When LuRu3B2 (space group P6/mmm) is calculated with DFT-r2SCAN, the formation energy is -0.51 eV per atom.
Measurements on La2O2S (P-3m1) find a formation enthalpy of -1724 kJ/mol (powder, average of compiled experimental values). We ran DFT-r2SCAN on hexagonal lanthanum oxysulfide (space group P-3m1) and found that its formation energy is -3.46 eV per atom.
We ran DFT-r2SCAN on Li2Mg5Hf10N16 (space group R-3m) and found that its formation energy is -1.67 eV per atom.
We ran DFT-r2SCAN on GePoO4 (space group I41/a) and found that its formation energy is -1.45 eV per atom.
When Tl2Cu2HfTe4 (space group C222) is calculated with r²SCAN+rVV10, the formation energy is -0.45 eV per atom.
When K2TeI4 (space group P4/mmm) is calculated with DFT-r2SCAN, the formation energy is -1.01 eV per atom.
When Rb3LuGe3O9 (space group P212121) is calculated with DFT-r2SCAN, the formation energy is -2.21 eV per atom.
When BiBr (space group P63/mmc) is calculated with r²SCAN+rVV10, the formation energy is -0.26 eV per atom.
We ran DFT-r2SCAN on Pt3AuB (space group P-62m) and found that its formation energy is -0.16 eV per atom.
We ran DFT-r2SCAN on Rb2Li2HfSe4 (space group C222) and found that its formation energy is -1.51 eV per atom.
We ran DFT-r2SCAN on Au3Tl2Sb2 (space group P2/m) and found that its formation energy is -0.04 eV per atom.
When Cs2BeTiO4 (space group Imm2) is calculated with DFT-r2SCAN, the formation energy is -2.59 eV per atom.